Calculated properties

rhombohedral Al₂B₄N₅Sb in R3 by r2SCAN => average volume per atom 10 Å^3/atom
trigonal VTi₂S₃Se₃ in P3m1 by rVV10 => average volume per atom 20 Å^3/atom
Te2Se in R3m, -3% biaxial strain in the (0001) plane by MACE-MPA-0+D3(BJ) (machine-learned potential) => average volume per atom 29 Å^3/atom
monoclinic Zn₂Ge₂PAs₃ in C2 by MS1 => average volume per atom 22 Å^3/atom
tetragonal TaIrRhIn in I4̄m2 by MACE-MPA-0 (machine-learned potential) => average volume per atom 16 Å^3/atom
monoclinic NaTaOCl₄ in C2, (100) plane strained biaxially by -1.6% by r2SCAN+D3(BJ) => average volume per atom 22 Å^3/atom
Hf2MoIn in P4/mmm, at 4 GPa by SCAN => average volume per atom 19 Å^3/atom
orthorhombic In₂AlBAs₄ in Amm2, (001) plane strained biaxially by +0.75% by PBEsol => average volume per atom 23 Å^3/atom
trigonal LaPtI in P3̄m1 by r2SCAN+D3(BJ)-ATM => average volume per atom 33 Å^3/atom
wurtzite MgTe in P6₃mc, (0001) plane strained biaxially by +1.5% by r2SCAN => average volume per atom 34 Å^3/atom; vs experiment: unstrained MgTe (P63mc): volume 33.00 Å³/atom (diffraction)
TaAuAl in P-62m by PBEsol => average volume per atom 17 Å^3/atom
tetragonal VMnIn in I4mm by SCAN+rVV10 => average volume per atom 14 Å^3/atom
monoclinic Na₂LiI₃Br₆ in C2/m by PBEsol => average volume per atom 34 Å^3/atom
orthorhombic NbPd in Pmma by SevenNet-0 (machine-learned potential) => average volume per atom 17 Å^3/atom
Y2PtIn in P4/mmm by r2SCAN => average volume per atom 24 Å^3/atom
tetragonal Ta₂NbRu in P4/mmm, (100) plane strained biaxially by -2.25% by PBEsol => average volume per atom 16 Å^3/atom
hexagonal SrZnSn in P6₃/mmc by PBEsol => average volume per atom 27 Å^3/atom
hexagonal ScRhSi in P6̄2m by SevenNet-l3i5 (machine-learned potential) => average volume per atom 16 Å^3/atom
AlP in P42/mnm, +0.5% biaxial strain in the (100) plane by SevenNet-0 (machine-learned potential) => average volume per atom 21 Å^3/atom
TaRu3RhAl3 in Amm2 by BLYP => average volume per atom 15 Å^3/atom
Zn2Sc6O in Fm-3m by PBEsol => average volume per atom 18 Å^3/atom
PtPdCo3Ni in R3m by PBEsol => average volume per atom 12 Å^3/atom
tetragonal BaCaMg in I4mm, (110) plane strained biaxially by -1% by PBEsol => average volume per atom 39 Å^3/atom
Al2S3 in R-3c, at 4 GPa by r2SCAN => average volume per atom 17 Å^3/atom